DFT results

compound & symmetry & case & observed & functional & remark & result \\
\hline
orthorhombic BaCaAl4Se4Te4 & No. 21 & +0.75% uniaxial strain parallel to [010] & - & GLLB-SC & - & theoretical band gap 3.81 eV \\
monoclinic C10H10F6IN2P & No. 12 & - & a = 13.683, b = 6.749, c = 8.405 Å (single crystal, 170 K, single-crystal X-ray diffraction, on the paper's own axes) & r2SCAN+D3(BJ) & doubtful: two programs disagree under rVV10 & lattice constant b 6.578 Å \\
Hf6CoSe2 & P-62m & +2.4% uniaxial strain along [1-100] & - & PBEsol+DMFT & - & theoretical band gap 0.00 eV \\
orthorhombic Ga4AlAs3Sb2 & No. 44 & +0.75% isotropic strain within the (100) plane & - & r2SCAN & - & energy relative to the unstrained cell 1.151 meV/atom; mean in-plane stress, positive in tension 1.042 GPa \\